| Crystal | Space group | Case | Method | Remark | Net magnetic moment [μB/atom] | lab value |
|---|---|---|---|---|---|---|
| tetragonal CrNbCN | P4/mmm | - | AM05 | - | 0.0 | - |
| hexagonal Cu$_{6}$CoNi | P$\bar{6}$m2 | - | MGGAC | - | 0.3 | - |
| NaCo3O2F6 | P21/c | - | r2SCAN | - | 0.0 | - |
| ZrV2Te4 | C2/m | - | HSE06 | - | 0.0 | - |
| CsMnC3N3 | Fm-3m | -0.75% uniaxial strain along [111] | WC | - | 0.1 | - |
| tetragonal MnCo$_{2}$Ga$_{3}$ | P4/mmm | - | rVV10 | - | 0.4 | - |
| tetragonal UPS | I4/mmm | - | PBEsol | - | 0.6 | UPS (P4/nmm): saturation moment per atom 0.3433 μB (single crystal, 20 K, vibrating-sample magnetometry) |
| monoclinic MnPdSeS$_{3}$ | Cm | +0.8% uniaxial strain along [010] | HSE06 | - | 0.5 | - |
| orthorhombic CoPt$_{2}$Cu$_{3}$ | Pmmm | - | PBEsol+SOC | - | 0.4 | - |
| CoF3 | Pm-3m | - | PBEsol | - | 0.7 | - |
| tetragonal Sr$_{3}$TiFe$_{2}$O$_{9}$ | P4/mmm | -1.6% uniaxial strain along [110] | HSE06 | - | 0.5 | - |
| LuCu2O4 | I41/a | -1% uniaxial strain along [001] | r2SCAN | - | 0.1 | - |
| Co2PtPd | P4/mmm | +1% uniaxial strain along [001] | AM05 | - | 1.1 | - |
| orthorhombic LaNi$_{4}$Co | Cmmm | - | r2SCAN | - | 0.5 | - |
| cubic SrCaFeSnO$_{6}$ | F$\bar{4}$3m | - | BEEF-vdW | - | 0.4 | - |
| orthorhombic MnCr$_{6}$Al$_{6}$ | Immm | - | LDA (VWN) | doubtful | 0.3 | - |